Simulation summary

When La2Mn7As4 (Pmn21) is calculated with GGA-PBE, the formation energy is -0.4 eV/atom.
We ran PET-OMat-S (machine-learned potential) on Cd1 Mg3 Te6 Zn2 (P3m1) and found that its elastic constant C44 is 12.50 GPa, its Poisson's ratio (Hill average) is 0.326, its longitudinal speed of sound in a polycrystal is 3.518 km/s, its transverse speed of sound in a polycrystal is 1.788 km/s and its elastic Debye temperature is 185.6 K.
We ran r²SCAN on Bi1 Pb1 Sc1 Te4 (I-4m2) (lattice fixed to that of PbBiGaTe4) and found that its mean distance to the nearest neighbour is 2.992 Å and its mean distance from the Sc site to its 2 nearest neighbours is 2.906 Å.
We ran HSE06@PBE on MgS (P63mc) and found that its computed band gap is 4.5 eV.
We ran GGA-PBE on Ag2 Cu1 Sn1 (P3m1) and found that its density of states within about 0.2 eV of the Fermi level is 0.363 states/eV per atom and its mean Fermi velocity is 9.172 10⁵ m/s.
We ran PBE+U on Nd2 Ni1 O6 Ru1 (P2_1/c) and found that its formation energy is -2.6 eV/atom.
When sodium niobium oxide (R3m) ((0001) biaxial strain, ε = +0.8%) is calculated with GGA-PBEsol, the volume is 12 Å³/atom. When unstrained NaNbO3 (Pbcm) is measured, the volume is 11.88 Å³/atom (diffraction).
When Ni3 O6 S1 (R3) is calculated with LDA+U (remark: not the ground state), the net magnetic moment is 0.6 μB/atom.
We ran r²SCAN on Ge1 O6 Si1 Sn1 (Cc) and found that its mean electron effective mass is 0.40 m_e.
We ran r²SCAN+rVV10 on La1 O6 Sc2 Y1 (P4/mmm) and found that its mean electron effective mass is 0.63 m_e.
When ordered Zr0.5Hf0.5Se2 (P-4m2) is calculated with HSE06@PBE, the computed band gap is 1.1 eV.
When C1 Mo1 N1 Zr1 (P-3m1) ((0001) biaxial strain, ε = +3%) is calculated with GGA-PBEsol, the strain normal to the (0001) plane is -2.660 %.
We ran GGA-PBE on Ba1 O6 Pb1 Ru2 (P4/nbm) and found that its density of states within about 0.4 eV of the Fermi level is 0.580 states/eV per atom, its spin polarisation near the Fermi level is -12.70 % and its largest spin moment on one atom is 0.799 μB.
We ran GGA-PBEsol on ilmenite-type ZnSiO3 (R-3) and found that its volume is 9 Å³/atom. In the lab, ZnSiO3 (C2/c) shows a volume of 11.05 Å³/atom (diffraction).
We ran GGA-PBE on ordered Rb1.5K1.5AuO (P-4m2) (-2.4% [110] uniaxial strain) and found that its mean transverse strain is 0.666 %.
We ran r²SCAN on ordered AlP0.5As0.5 (R-3m) ((0001) biaxial strain, ε = +2%) and found that its density of states within about 0.2 eV of the Fermi level is 0.347 states/eV per atom and its mean Fermi velocity is 6.452 10⁵ m/s.
We ran PBE+U on double perovskite La2IrFeO6 and found that its largest spin moment on one atom is 4.200 μB.
When copper is calculated with GGA-PBE, the density of states within about 0.2 eV of the Fermi level is 0.308 states/eV per atom and the mean Fermi velocity is 10.76 10⁵ m/s.
When O6 Sn1 Sr2 Ti1 (I4/m) is calculated with DFT-LDA, the mean electron effective mass is 0.58 m_e.
When 1T-platinum(IV) sulfide (P-3m1) (under biaxial strain of -3.6% in the (0001) plane, other dimensions fixed) is calculated with GFN1-xTB (tight binding) (remark: without LO-TO splitting), the highest zone-center phonon frequency is 306 cm-1. When PtS2 (P-3m1) is measured, the highest zone-centre phonon is 343 cm⁻¹ (film, Raman).
When Al3 As2 Ga3 Sb4 (Cm) is calculated with r²SCAN, the lattice constant a is 21.93 Å, the lattice constant b is 4.228 Å, the lattice constant c is 6.968 Å, the density is 4.767 g/cm³, the mean distance to the nearest neighbour is 2.531 Å and the β of the conventional cell is 90.02 °.
We ran GGA-PBEsol on ordered In0.5Ga0.5P0.5As0.5 (P3m1) ((0001) biaxial strain, ε = -2.4%) and found that its volume is 23 Å³/atom.
When Al2 B3 Ga1 N6 (P3m1) (+1.5% shear deformation between [11-20] and [1-100]) is calculated with mBJ, the computed smallest direct gap is 4.538 eV.
We ran GGA-PBEsol on ordered Ta1.5Nb0.5O5 (Pm) (at a pressure of 20 GPa) and found that its mean electron effective mass is 0.52 m_e.